{"compound": "PdSO4 (palladium sulfate)", "space_group": "C2/c", "system": "S-site vanadium, 1 in every 8 substituted", "method": "PBEsol", "lattice constant a [Å]": 7.477, "b lattice parameter [Å]": 6.249, "unit-cell edge length c [Å]": 7.662, "average distance from the impurity site to the 4 nearest atoms [Å]": 1.718, "relative change in mean atomic volume [%]": 1.554}
{"compound": "Al2Mo5Ti", "space_group": "R-3m", "method": "r2SCAN", "lattice constant a [Å]": 4.433, "unit-cell edge length c [Å]": 21.70}
{"compound": "Tl2CdGeS4", "space_group": "I-42m", "method": "HSE06", "lattice constant a [Å]": 7.888, "unit-cell edge length c [Å]": 6.591, "mass per unit volume [g/cm3]": 5.847, "average nearest-neighbor distance [Å]": 2.539, "shortest interatomic distance d_min [Å]": 2.231}
{"compound": "CuGaCl2I2", "space_group": "P1", "method": "HSE06", "lattice constant a [Å]": 6.338, "b lattice parameter [Å]": 6.417, "unit-cell edge length c [Å]": 6.591}
{"compound": "α-PbO2-type tin dioxide", "space_group": "Pbcn", "system": "Sn-site Ir, 1 in every 8 substituted", "method": "r2SCAN", "lattice constant a [Å]": 4.680, "b lattice parameter [Å]": 5.722, "unit-cell edge length c [Å]": 5.264, "average distance from the impurity site to the 6 nearest atoms [Å]": 2.015, "relative change in mean atomic volume [%]": -0.980}
{"compound": "AlCNb2 MAX phase", "space_group": "P63/mmc", "system": "Al-site Bi, 1 in every 8 substituted", "method": "r2SCAN", "lattice constant a [Å]": 3.129, "unit-cell edge length c [Å]": 13.97, "average distance from the impurity site to the 12 nearest atoms [Å]": 3.030, "relative change in mean atomic volume [%]": 1.645}
{"compound": "MoS4Ti", "space_group": "P-6m2", "method": "rev-vdW-DF2", "lattice constant a [Å]": 3.239, "unit-cell edge length c [Å]": 12.12}
{"compound": "SiO2 (silica)", "space_group": "P6322", "experiment": "a = 5.01 Å (β-tridymite (intermediate))", "method": "HSE06", "lattice constant a [Å]": 5.079, "unit-cell edge length c [Å]": 8.555}
{"compound": "Hf2Sn2S5Se3", "space_group": "Pm", "system": "Te substituting for S (site 3 of 5), 10% Te", "method": "r²SCAN+D3(BJ)", "lattice constant a [Å]": 6.440, "b lattice parameter [Å]": 3.719, "unit-cell edge length c [Å]": 12.37, "average distance from the impurity site to the 3 nearest atoms [Å]": 2.879, "relative change in mean atomic volume [%]": 2.453}
{"compound": "SrO2 (strontium peroxide)", "space_group": "Cmcm", "system": "Sr-site Bi, 1 in every 12 substituted", "method": "PBEsol", "lattice constant a [Å]": 5.008, "b lattice parameter [Å]": 8.329, "unit-cell edge length c [Å]": 4.841, "average distance from the impurity site to the 8 nearest atoms [Å]": 2.474, "relative change in mean atomic volume [%]": -1.160}
{"compound": "FeMoNi14", "space_group": "P4/mmm", "method": "PBEsol", "lattice constant a [Å]": 4.960, "unit-cell edge length c [Å]": 6.968}
{"compound": "ordered ZnCl1.5Br0.5", "space_group": "Pmm2", "system": "Zn-site Al (next to 2 Br and 2 Cl), 1 in every 8 substituted", "method": "r²SCAN+D3(BJ)", "lattice constant a [Å]": 3.769, "b lattice parameter [Å]": 3.739, "unit-cell edge length c [Å]": 10.98, "average distance from the impurity site to the 4 nearest atoms [Å]": 2.231, "relative change in mean atomic volume [%]": 3.636}
{"compound": "BiCl4Te2", "space_group": "P-1", "method": "HSE06+D3", "lattice constant a [Å]": 7.205, "b lattice parameter [Å]": 7.415, "unit-cell edge length c [Å]": 9.226, "mass per unit volume [g/cm3]": 4.208, "average nearest-neighbor distance [Å]": 2.657, "mean bond length at the Te site for 2-fold coordination [Å]": 2.670}
{"compound": "Ag2Al2S3Te", "space_group": "C2", "method": "HSE06", "lattice constant a [Å]": 12.07, "b lattice parameter [Å]": 5.825, "unit-cell edge length c [Å]": 6.033, "angle β between the conventional lattice vectors a and c [degrees]": 117.5}
{"compound": "Pb4S2SeTe", "space_group": "Pmm2", "method": "r2SCAN", "lattice constant a [Å]": 4.344, "b lattice parameter [Å]": 6.202, "unit-cell edge length c [Å]": 8.827}
{"compound": "Cr2N5TiZr2", "space_group": "R3m", "method": "PBEsol", "remark": "not the ground state", "lattice constant a [Å]": 3.096, "unit-cell edge length c [Å]": 35.74}
{"compound": "stannite Cu2HgSiTe4", "space_group": "I-42m", "system": "Hg-site Mn, 1 in every 4 substituted", "method": "r2SCAN", "lattice constant a [Å]": 6.136, "unit-cell edge length c [Å]": 11.82, "average distance from the impurity site to the 4 nearest atoms [Å]": 2.762, "relative change in mean atomic volume [%]": -0.678}
{"compound": "Ba2O3Zn", "space_group": "C2/c", "system": "Ba-site Sc (site 2 of 2), 1 in every 8 substituted", "method": "r2SCAN", "lattice constant a [Å]": 5.761, "b lattice parameter [Å]": 11.26, "unit-cell edge length c [Å]": 12.58, "average distance from the impurity site to the 6 nearest atoms [Å]": 2.267, "relative change in mean atomic volume [%]": -2.498}
{"compound": "Ge2Mn6P", "space_group": "P-62m", "method": "PBEsol", "lattice constant a [Å]": 6.319, "unit-cell edge length c [Å]": 3.097}
{"compound": "Al7Co3Ni4", "space_group": "P4mm", "system": "Al-site Fe (site 1 of 7), 7.14% Fe doping", "method": "r2SCAN", "lattice constant a [Å]": 2.868, "unit-cell edge length c [Å]": 19.66}
{"compound": "ilmenite-type CuO3V", "space_group": "R-3", "system": "Cu-site Sb, 1 in every 8 substituted", "method": "r2SCAN", "lattice constant a [Å]": 4.975, "unit-cell edge length c [Å]": 14.30, "average distance from the impurity site to the 6 nearest atoms [Å]": 2.210, "relative change in mean atomic volume [%]": 3.279}
{"compound": "sanguite (potassium copper trichloride)", "experiment": "a = 4.028, b = 13.791, c = 8.733 Å (single crystal, 293 K, single-crystal X-ray diffraction, on the paper's own axes), density 2.86 g/cm³ (monoclinic)", "method": "PBEsol", "remark": "not the ground state", "lattice constant a [Å]": 4.029, "b lattice parameter [Å]": 13.68, "unit-cell edge length c [Å]": 8.654, "mass per unit volume [g/cm3]": 2.935, "average nearest-neighbor distance [Å]": 2.419, "angle β between the conventional lattice vectors a and c [degrees]": 97.34}
{"compound": "Ca2Rh3Zn", "space_group": "R-3m", "system": "Zn-site Ga, 1 in every 4 substituted", "method": "r2SCAN", "lattice constant a [Å]": 5.453, "unit-cell edge length c [Å]": 12.33, "average distance from the impurity site to the 6 nearest atoms [Å]": 2.564, "relative change in mean atomic volume [%]": 0.115}
{"compound": "As4Ga7P3", "space_group": "R3m", "system": "As-site Se (site 3 of 4), 25% Se doping", "method": "r2SCAN", "lattice constant a [Å]": 3.974, "unit-cell edge length c [Å]": 68.22, "average distance from the impurity site to the 4 nearest atoms [Å]": 2.528, "relative change in mean atomic volume [%]": 2.598}